DFT results

## Sr3Au2Zn2P4 [P-3m1, trigonal]
r²SCAN results
volume: 22 Å³ per atom

## Ca8Ru3N8 [C2/m, monoclinic]
r²SCAN results
volume: 16 Å³ per atom

## C6H16I2N2Pd [C2/c, monoclinic]
r2SCAN+rVV10 results
volume: 11 Å³ per atom
observed: volume 10.84 Å³/atom (100 K, diffraction)

## Sc2Mg3Au2Zn [P-4m2]
r²SCAN results
volume: 19 Å³ per atom

## Y7Ni2Te2 [Imm2, orthorhombic]
r²SCAN results
volume: 27 Å³ per atom

## KNiUS4 [P21/m, monoclinic]
r²SCAN results
volume: 23 Å³ per atom

## C7H6Cl2OS [P212121, orthorhombic]
r2SCAN+rVV10 results
volume: 12 Å³ per atom

## NaInBr4 [P212121]
r2SCAN+rVV10 results
volume: 31 Å³ per atom
observed: volume 32.80 Å³/atom (diffraction)